{"formula": "NbSSe", "case": "ultrathin sheet, -0.5% biaxial strain in its plane", "xc": "DFT (PBE)", "remark": "doubtful", "work function [eV]": 5.61}
{"formula": "GaInScN3", "sg": "Imm2", "xc": "SCAN", "hole mass (harmonic mean over directions) [m_e]": 0.821}
{"formula": "NbTaLuLaO8", "sg": "P2", "xc": "LAK", "hole mass (harmonic mean over directions) [m_e]": 2.007}
{"formula": "NiMnLiF6", "sg": "C2/c", "xc": "PBE+U", "volume [Å³/atom]": 11.0}
{"formula": "Sn2Pb3Se2Te3", "sg": "I4mm", "case": "+1.5% uniaxial strain along [110]", "xc": "DFT (PBEsol)", "remark": "doubtful: the gap is so narrow that the bands may be inverted", "hole mass (harmonic mean over directions) [m_e]": 0.139}
{"formula": "KAsO2", "sg": "Pbcm", "case": "+2% biaxial strain in the (100) plane", "xc": "DFT (PBEsol)", "remark": "without LO-TO splitting", "top optical phonon [cm-1]": 822}
{"formula": "Ge2SSe", "sg": "Pmn2_1", "case": "+1.6% biaxial strain in the (010) plane", "xc": "HSE06@PBE", "calculated smallest direct gap [eV]": 1.612, "lab value": "unstrained Ge2SSe (alloy, Pnma): smallest direct gap 1.38 eV (polarised absorption and photoreflectance)"}
{"formula": "SiPBr", "sg": "Ima2", "case": "+1% uniaxial strain along [001]", "xc": "PBE+D3(BJ)", "energy relative to the unstrained cell [meV/atom]": 0.079, "uniaxial stress, positive in tension [GPa]": 0.104}